With HSE, we obtain for an N vacancy with added O near the interface of Si3N4 on the polar faces of Al0.25Ga0.75N (interface 2 between Al0.25Ga0.75N (N face, (000-1)) and amorphous Si3N4, 1.4 Å into the Si3N4) (remark: one site in one model; shallow levels aren't counted) a thermodynamically stable charge state for E_F at the Al0.25Ga0.75N valence band maximum of 1 e and a lowest-energy charge state with the Fermi level at the Al0.25Ga0.75N CBM of -1 e.
With HSE06 ΔSCF on r²SCAN+rVV10 geometries, we obtain for a C atom (in C4H12NO3Si; bonded to 3 H and N; one of 2 alike) of the adsorbed product of the step O-SiMe2(NMe2)* + O3 → O-SiMe(NMe2)(OOOMe)* (earlier: SiMe2(NMe2)2 binds at O-H and loses NMe2 as HNMe2) on α-cristobalite SiO2 (101) with silanol number α_OH = 4.9 nm⁻² (single silanols) (surface concentration Γ = 0.61 nm⁻²) (remark: its lab check passed, but had no case like this; the product may have lower forms) a C 1s core-level binding energy (CLBE, from the surface's pre-adsorption vacuum level, aligned to one measured peak) of 291.10 eV.
With rev-vdW-DF2, we obtain for the band of the antisymmetric N-H stretch of weakly hydrogen-bonded NH2 bonded to Si (2 modes per cell) at the reacting site after the step N-MoF5* + NH3 → N-MoF4(NH2)* + HF (earlier: MoF6 binds at N-H and loses F as HF; one surface proton had also moved) on β-Si3N4(0001) with 6.0 NH2 and 6.0 NH per nm² (1.5 nm² cell) (remark: such values missed their lab check in r2SCAN+rVV10; the product may have lower forms) an ω_harm (intensity-weighted mean) of 3498 cm-1.
With r²SCAN+rVV10, we obtain for one N2 molecule in a-InGaZnO4 (most stable location in one simulation box, center-to-nearest-atom distance in undisturbed glass: 1.25 Å, shortest contact: N···In 2.45 Å) (remark: not checked against measurements; a learned potential made the glass; bonds of the glass change) an energy of solution from the gas phase (negative if energetically favourable) of 1.10 eV and a zero-point energy (ZPE) contribution to the energy of solution of 0.07 eV.
Calculations on the aqueous cleavage of the Si-O bond of Si(OH)F2-OSiH3 (a cluster model of SiO2) by acid hydrolysis with H3O⁺ (4 further explicit waters, etchant at 1 mol/L, associative path) with B3LYP-D4/C-PCM (remark: this method missed its lab check; probably too high, as the hydronium must stay beside the bond) yield a free energy rise between the two structures that determine the ωB97M-V barrier (25 °C) of 65.1 kJ/mol.
With GGA-PBEsol, we obtain for hexagonal hafnium osmium phosphide HfOsP (space group P-62m, hexagonal) (remark: the lattice has imaginary phonons at 295 K in one or more functionals) a cell parameter a of 6.3617 Å and a unit-cell parameter c of 3.8082 Å. When it is measured, a = 6.417, c = 3.792 Å (powder X-ray diffraction).
Calculations on the reaction Rh(acac)(cod)* → Rh(cyclo[CH2CH2CHCHCH2CHCHCH])(acac)* + H* on Rh(111) precovered with 11.4 Al per nm² (1.57 nm² cell, acac: acetylacetonate, cod: 1,5-cyclooctadiene) with harmonic transition-state theory on r²SCAN+rVV10//rev-vdW-DF2 (remark: the same calculation in rev-vdW-DF2 missed its lab check on clean surfaces' barriers; the layer has a lower arrangement that the search missed; the search may have missed a lower arrangement of the layer; the slab's lower magnetic state isn't used; may be too fast, as any rise to the separated fragments isn't counted) yield a base-10 logarithm of the reactive sticking coefficient at 300 °C of 0.0.
With HSE06 on r²SCAN geometries, we obtain for an O atom (bonded to 1 In and 2 Ga; 2.65 Å from the defect) at an O vacancy holding one H (charge +1; as H on metal; the missing O was bonded to 3 In and 1 Ga; nearest metals Ga at 1.9 Å, In at 2.3 Å, In at 2.6 Å, In at 2.7 Å and Ga at 3.6 Å) in amorphous In-Ga-O with In:Ga = 1:1 (remark: such values missed their lab check; a learned potential made the glass) a NQCC C_Q for ¹⁷O of 5.12 MHz.
With r²SCAN-D4//ωB97X-D3(BJ), we obtain for the metathesis reaction GaH(C2H5)2 + BH3 → GaH2(C2H5) + BH2CH2CH3 in the gas phase (remark: not checked against measurements) a ΔH_rxn at 298 K of -32.5 kJ/mol.
Calculations on a Zn atom (bonded to 4 O at 1.88 to 2.17 Å) (the higher in coupling of 2 such) in amorphous In-Zn-O with In:Zn = 1:5 (defect-free, melt-quenched sample 4) with r²SCAN (remark: such values missed their lab check; a learned potential made the glass) yield a ⁶⁷Zn quadrupolar coupling constant C_Q of 41.3 MHz and a η (EFG) of 0.59.
Calculations on a surface Pt atom (bonded to 9 Pt, and to Ti of the adsorbate; 0.1 Å above the adsorbate-free surface's top heavy atom) beside the adsorbed product of the step TiCl4 → TiCl3* + Cl* on adsorbate-free Pt(111) (surface concentration Γ = 0.94 nm⁻²) with PBEsol ΔSCF on r²SCAN+rVV10 geometries (remark: its lab check passed, but had no case like this; the program warned about the relaxation's electronic state; the product may have lower forms) yield a Pt 4f7/2 core-level binding energy relative to E_F (calibrated against one experimental peak) of 71.50 eV and an E_B(Pt 4f7/2) − E_B(substrate Pt 4f7/2) of 0.44 eV.
With G0W0@ωB97X-D3(BJ)//ωB97X-D3(BJ), we obtain for gaseous POCl (name: chlorooxophosphorus) a binding energy of occupied level 1, counted from the highest, with levels of like energy grouped of 11.3 eV, a binding energy of occupied level 2, counted from the highest, with levels of like energy grouped of 12.5 eV, a binding energy of occupied level 3, counted from the highest, with levels of like energy grouped of 14.4 eV, a binding energy of occupied level 4, counted from the highest, with levels of like energy grouped of 15.4 eV and a binding energy of occupied level 5, counted from the highest, with levels of like energy grouped of 18.9 eV.
Calculations on a Ga atom (bonded to 4 O; 3.91 Å from the defect) at interstitial H (charge +1; as a hydroxyl; nearest metals Ga at 2.5 Å, Ga at 2.6 Å, Ga at 2.6 Å, Ga at 3.1 Å and Ga at 3.2 Å) in amorphous 1:4:1 indium-gallium-zinc oxide with r²SCAN (remark: such values missed their lab check; a learned potential made the glass; the sign means little, as η is near 1) yield a ⁷¹Ga NMR quadrupolar coupling parameter C_Q of 16.7 MHz and a η (EFG) of 0.92.
With r²SCAN with half a core hole, we obtain for an O atom (neighbours Zn at 1.96 Å (which has 4 O), In at 2.13 Å (6 O), In at 2.13 Å (6 O), In at 2.18 Å (6 O)) in amorphous 3:1:1 indium-gallium-zinc oxide (melt-quench model no. 6, without defects, 1 eV smearing, energy calibration from the experimental ZnO peak position) (remark: such values missed their lab check; a learned potential made the glass) an E_onset (O K-edge, σ = 0.25 Mb) of 531.84 eV, an absorption-weighted mean photon energy ⟨E⟩ at the O K edge from 528 to 548 eV of 538.83 eV, a 1st peak energy in O K-XANES (of 2 peaks) of 533.7 eV and an O K-edge absorption peak energy (2nd of 2 peaks) of 539.6 eV.
Calculations on an N vacancy decorated with 2 H atoms in the interfacial region of Al2SiO5 on GaN(0001) (1.5 Å deep in GaN, interface 1, Ga-face (0001) GaN/Al2SiO5) with r²SCAN (remark: one site in one model; one charge is only metastable; its depth differs with its charge; the same calculation in HSE06 missed its lab check) yield an ε(+1/0) − E_VBM, GaN of 2.53 eV, an ε(+1/-1) − E_VBM, GaN of 2.62 eV and an ε(0/-1) − E_VBM, GaN of 2.71 eV.
Calculations on vacancy-mediated migration of Ni in hexagonal niobium nitride (space group P-6m2, hexagonal) (on the N sublattice, in a pair with one N vacancy) with HSE06 on r²SCAN geometries (remark: not checked against measurements; a hybrid on so coarse a k-mesh is unreliable in a metal; activation energies built on it missed their lab check) yield an activation energy for migration within the (001) plane of 2.94 eV.
Calculations on Sb-site O in the core of the 90° Sb-core Shockley partial in cubic gallium antimonide (space group F-43m, cubic) (Burgers vector 1/6⟨112⟩, line along ⟨110⟩, glide plane (111), core structure: glide set, with the double-period reconstruction, one defect per 17.3 Å of line) with r²SCAN yield a shortest interatomic distance to O at the core in charge state -1 of 1.94 Å, a Löwdin charge on O at the dislocation core in charge state -1 of -0.68 e, a distance of the lowest-energy site from the dislocation core centre, charge state -1 of 1.1 Å and an excess Voronoi cell volume in the defect-free core at its preferred segregation site (charge state -1) of 5.1 %.
With RPBE//rev-vdW-DF2, we obtain for AlH(Me-amd) adsorbed on Al/Ru-terminated RuAl(110) (Me-amd: N,N'-dimethylacetamidinate) (remark: the same calculation in rev-vdW-DF2 missed its lab check) a formation energy taking Al(s), CH4(g), NH3(g) and H2(g) as the reference states of 2.59 eV.
Calculations on the reaction Bi(CH3)3(g) → Bi(CH3)2* + CH3* (dissociative adsorption; Bi(CH3)2 goes to the P atom and CH3 to the Ga atom) at two bonded surface atoms (bare Ga and bare P) on clean GaP(110) surface (simulation cell of area 1.25 nm²) with rev-vdW-DF2//r²SCAN+rVV10 (remark: not checked against measurements) yield a reactant adsorption energy (negative if bound) of -0.84 eV and a reaction energy ΔE (separated reactants → product) of -1.48 eV.
With RPBE//rev-vdW-DF2, we obtain for Ru(cyclo[CH2CHCHCHCHCH])(PhEt) adsorbed on Ru(10-11) (PhEt: ethylbenzene) (remark: the same calculation in rev-vdW-DF2 missed its lab check; an adsorbate's ring lies on the surface, and has nearly left its metal) a formation energy referenced to solid Ru and gas-phase CH4 and H2 of 15.19 eV.
Calculations on a Zn atom (bonded to 5 O; 3.38 Å from the defect) at an O vacancy holding one H (charge +1; as H on metal; the missing O was bonded to 4 In; nearest metals In at 2.0 Å, In at 2.3 Å, In at 2.5 Å, In at 2.9 Å and Zn at 3.4 Å) in amorphous In-Zn-O with In:Zn = 5:1 with HSE06 on r²SCAN geometries (remark: such values missed their lab check; a learned potential made the glass) yield a ⁶⁷Zn quadrupolar coupling constant C_Q of 25.7 MHz.
Calculations on an O dangling bond (backed by two Al) near the interface of amorphous Al2O3 on monolayer MoS2 (1.2 Å into the amorphous Al2O3 from interface 1) with HSE06+D3(BJ) (remark: one site in one model; the defect moves or rebonds away from this site; includes a wider rearrangement of the stack; not converged with the cell's size; its depth differs with its charge; this method missed its lab check; includes rebonding) yield a mass-weighted structural difference between the equilibrium geometries in charge states +1 and -1 of 9.5 amu^½ Å.
With r²SCAN with HSE06 band edges, we obtain for K_i in monoclinic ordered Ga0.125Al0.875N (space group Cm, monoclinic) (ordered alloy, elemental reference states for all atomic chemical potentials) (remark: a lower state may be missing; not checked against measurements) an E_form (E_F at midgap) of 8.15 eV and a lowest-formation-energy charge state at midgap of 1 e.
With rev-vdW-DF2, we obtain for the Ni adatom on single-layer 1T-PtS2 (remark: the same calculation in r2SCAN+rVV10 missed its lab check on barriers) a lowest-barrier direction's hop activation energy of 0.296 eV.